Computed values

Calculations on La4Sb2O3 in P-6m2 with DFT (PBE) yield a mean atomic volume of 25.3 Å^3/atom.
Calculations on zinc-blende aluminium nitride with DFT (PBE) yield a mean atomic volume of 10.6 Å^3/atom. Experimentally, AlN (P63mc) has a volume of 10.43 Å³/atom (diffraction).
Calculations on Ni6Au6Ga3Al in P-6m2 with DFT (PBE) yield a mean atomic volume of 14.5 Å^3/atom.
With DFT (PBE), we obtain for NaTiSi2O6 in C2/c, monoclinic a mean atomic volume of 11.2 Å^3/atom. Experiment gives it a volume of 10.93 Å³/atom (200 K, diffraction).
Calculations on strontium cadmium iron oxide (Sr3CdFe2O6) in C2/m, monoclinic (+1.6% (100) biaxial strain) with PET-OMat-S (machine-learned potential) yield a mean atomic volume of 15.2 Å^3/atom.
With revPBE, we obtain for lithium manganese fluoride (LiMnF3) in P213, cubic (remark: not the ground state) a mean atomic volume of 12.5 Å^3/atom.
With GFN1-xTB (tight binding), we obtain for Al3As2P in P3m1, trigonal a mean atomic volume of 21.5 Å^3/atom.
With DFT (PBEsol), we obtain for the Cu-Ni-Sn-Bi compound CuNi3Sn2Bi in Cm, monoclinic (+1% uniaxial deformation along [001]) a mean atomic volume of 16.9 Å^3/atom.